BaSr₂Sn₃O₆ [C2, #5], -3.6% biaxial strain in the (001) plane, other dimensions held | r²SCAN | calculated Eg^dir 0.200 eV
Ge2SSe [P4/nmm] | HSE06@PBE | calculated Eg^dir 0.953 eV [expt.: Ge2SSe (alloy, Pnma): smallest direct gap = 1.38 eV (polarised absorption and photoreflectance)]
KNaZn₂F₆ [Fm-3m, #225], at 3 GPa | HSE03 | calculated Eg^dir 5.588 eV
RbBe₂BO₃F₂ [R32, #155], on the lattice of CsBe2BO3F2 | HSE06@PBE | calculated Eg^dir 7.186 eV [expt.: unstrained RbBe2BO3F2 (R32): optical gap = 8.18 eV (UV absorption edge)]